Compound & Symmetry & Case & experiment & Theory & Remark & Result \\
\hline
β-silicon nitride & - & -1.2% biaxial strain in the (0001) plane & unstrained Si3N4 (P63/m): volume 10.40 Å³/atom (295 K, diffraction) & LDA & - & V/N 10.1 Å³/atom \\
Pb$_2$CdSeTe$_2$ & P3m1 & at 3 GPa & - & PBE & - & compression modulus 57 GPa \\
Ga$_2$Se$_2$Te & - & freestanding sheet, on the lattice of Sb2Se2Te & - & rSCAN & - & N(E) within ~0.2 eV of E$_F$ 0.592 states/eV per atom \\
molybdenum trisulfide (MoS$_3$) & - & freestanding sheet, -0.5% biaxial strain in its plane & - & HSE06 & doubtful: the cell may not be fully relaxed & electron affinity χ 5.54 eV \\
ordered In$_{0.25}$Ga$_{0.5}$Al$_{0.25}$As & Pm & +2.4% uniaxial strain along [010], other dimensions held & - & HSE06@PBE & - & calculated E$_g$ (direct) 1.043 eV \\
TaWMoP$_3$ & P-6m2 & P-6m2 order with 0% unlike pairs & - & RPBE & - & calculated E$_{gap}$ 0.00 eV \\
Fe$_3$Zn$_4$ & C2/m & - & - & PBEsol & - & average distance from the Fe site to the atoms in its nearest-neighbour shell 2.570 angstrom \\
InGa2AlSb4 & Cm & at 6 GPa & - & PBEsol & - & lattice parameter a 14.15 angstrom; unit-cell edge length b 4.261 angstrom; lattice constant c 7.360 angstrom; D$_{calc}$ 5.840 g/cm^3; mean NN distance 2.584 angstrom; d$_{min}$(In–first shell) 2.695 angstrom \\
PdNiGeSi & Pmn2$_1$ & +1.5% biaxial strain in the (001) plane & - & PBE & - & N(E) within ~0.2 eV of E$_F$ 0.274 states/eV per atom; energy difference ΔE with respect to the unstrained lattice 4.146 meV per atom; mean in-plane stress (negative in compression) 3.033 GPa \\
PtPdSi$_2$ & Cc & +3% biaxial strain in the (010) plane & - & MACE-MPA-0 (machine-learned potential) & - & V/N 15.4 Å³/atom \\
Sb$_2$MnFeO$_6$ & R3 & - & - & SevenNet-l3i5 (machine-learned potential) & - & V/N 13.2 Å³/atom \\
Ti3PtSi4 & Pm & -4.5% uniaxial strain along [001] & - & RPBE & - & N(E) within ~0.2 eV of E$_F$ 0.640 states/eV per atom \\
Ga$_2$AlN$_3$ & P3m1 & P3m1 order with 17% unlike pairs & Ga2AlN3 (alloy, P63mc): band gap 4.09 eV (film, photoluminescence peak) & HSEsol & - & calculated E$_g$ (direct) 3.653 eV \\
ordered Sr$_{0.5}$Ca$_{0.5}$O & P-6m2 & - & - & MACE-MPA-0 (machine-learned potential) & - & elastic tensor component C$_{44}$ 26.42 GPa \\
ordered RuGe$_{0.5}$Si$_{0.5}$ & P2$_1$/m & - & - & PET-OMat-S (machine-learned potential) & - & V/N 14.3 Å³/atom \\
Gd$_3$Rh$_3$Zn$_8$ & Immm & - & - & PBE+U & - & V/N 18.2 Å³/atom \\